Simulation summary

## Cu3Au-type PtCu3, +3% strain along [110], no Poisson relaxation
hybrid DFT (HSE06) results
density of states within about 0.2 eV of the Fermi level: 0.278 states/eV per atom
mean Fermi velocity: 8.585 10⁵ m/s
energy relative to the unstrained cell: 8.125 meV/atom
uniaxial stress, positive in tension: 6.429 GPa

## YTiSi (space group P4/nmm, no. 129)
hybrid DFT (HSE06) results
density of states within about 0.2 eV of the Fermi level: 0.762 states/eV per atom

## CaAuSb (space group P63mc), +2.4% uniaxial strain along [1-100]
hybrid DFT (HSE06) results
density of states within about 0.2 eV of the Fermi level: 0.014 states/eV per atom
energy relative to the unstrained cell: 4.169 meV/atom
uniaxial stress, positive in tension: 2.147 GPa

## Co4N (space group Pm-3m), +0.8% biaxial strain in the (001) plane
DFT (r2SCAN) results
density of states within about 0.2 eV of the Fermi level: 0.971 states/eV per atom
spin polarisation near the Fermi level: -79.95 %
largest spin moment on one atom: 2.103 μB
energy relative to the unstrained cell: 1.829 meV/atom
mean in-plane stress, positive in tension: 3.616 GPa
experiment: Co4N (Pm-3m): ordered moment = 1.43 μB (film, for Co, 300 K, XMCD)

## Ti2WIn (space group P4/mmm), +1% uniaxial strain along [110]
WC results
density of states within about 0.2 eV of the Fermi level: 0.665 states/eV per atom
mean Fermi velocity: 3.308 10⁵ m/s

## Ta3MoW4 (space group P4/mmm, no. 123)
LAK results
density of states within about 0.2 eV of the Fermi level: 0.540 states/eV per atom

## Ge2Te3 (space group R-3m)
hybrid DFT (HSE06) results
density of states within about 0.2 eV of the Fermi level: 0.459 states/eV per atom

## ordered NbAs0.25P0.75 (space group Pmm2, no. 25), -1.5% (001) biaxial strain
hybrid DFT (HSE06) results
density of states within about 0.2 eV of the Fermi level: 0.107 states/eV per atom
energy relative to the unstrained cell: 8.870 meV/atom
mean in-plane stress, positive in tension: -5.938 GPa